Simulation summary

Q: What does rVV10 give for C4H8N2O2Se (P-1) (biaxial ε_∥ = -1%, (010) plane)?
A: The ΔE vs. the undeformed cell is 0.171 meV per atom and the ⟨σ_∥⟩ (tension positive) is -0.277 GPa.

Task: estimate the r²SCAN result for Mg2Ti2Ir2InAl (P-4m2) (biaxial ε_∥ = +1%, (001) plane) (remark: doubtful: two programs disagree under PBEsol).
Answer: effective mass of electrons 1.77 m_0

Q: What does r2SCAN+rVV10 give for B2S3 (P3_121)?
A: The volume is 17.7 Å3/atom.
As measured, B2S3 (P21/c) has a volume of 20.04 Å³/atom (diffraction).

Task: estimate the r²SCAN result for Rb2CdGeSe4 (C2).
Answer: relative energy taking the I-4 atomic ordering with 100% unlike-species pairs as zero 44.36 meV per atom

Task: estimate the rVV10 result for C6H22Br4N2Sn (P-1) (under an applied pressure of 1 GPa).
Answer: frequency of the lowest Γ-point optical mode (negative values denote imaginary frequencies) 38.58 1/cm

Task: estimate the GGA-PBEsol result for NbAl2Co (I4/mmm) (spins ferromagnetic).
Answer: density of states within about 0.4 eV of the Fermi energy 1.087 states/eV per atom, DOS spin polarization near E_F -10.04 % and maximum atom-resolved spin moment 0.537 Bohr magnetons

Task: estimate the HSE result for Zr2Co3Ni (R-3m) (biaxial ε_∥ = +0.75%, (10-10) plane).
Answer: theoretical bandgap 0.00 eV

Task: estimate the BEEF-vdW result for Ag3TlZrS4 (P-43m) (on the lattice of Ag3TlTiS4) (remark: doubtful).
Answer: effective mass of electrons 0.54 m_0

Task: estimate the r²SCAN result for ZrMnIrGe (F-43m).
Answer: formation energy -0.37 eV/atom

Q: What does rVV10 give for C7H6ClNO4S (P-1) (-0.5% [001] uniaxial strain) (remark: doubtful: the cell may not be fully relaxed)?
A: The volume is 10.8 Å3/atom.
In experiments on unstrained C7H6ClNO4S (P-1), the volume is 11.39 Å³/atom (298 K, diffraction).

Q: What does r²SCAN give for TaPt2S4Te2 (C2/m)?
A: The smallest first-neighbour distance of sulfur is 2.389 angstrom and the longest S bond length in the first coordination shell is 2.440 angstrom.

Q: What does MS-B86bl give for MnTaMoIr (F-43m) (remark: doubtful)?
A: The formation energy is -0.28 eV/atom.

Task: estimate the LDA result for C16H28N2S2Zn (C2).
Answer: volume 8.6 Å3/atom

Q: What does optB88-vdW give for RbZnP (P-6m2)?
A: The frequency of the lowest Γ-point optical mode (negative values denote imaginary frequencies) is 93.60 1/cm.

Task: estimate the HSE result for VFe5Al2 (R-3m) (remark: doubtful: the run may have ended in a false, metastable or unconverged electronic or spin state).
Answer: total magnetic moment per atom 0.65 μ_B/atom

Q: What does HSE give for Ga3AlAsBi3 (Pmm2)?
A: The density of states within about 0.2 eV of the Fermi energy is 0.015 states/eV per atom.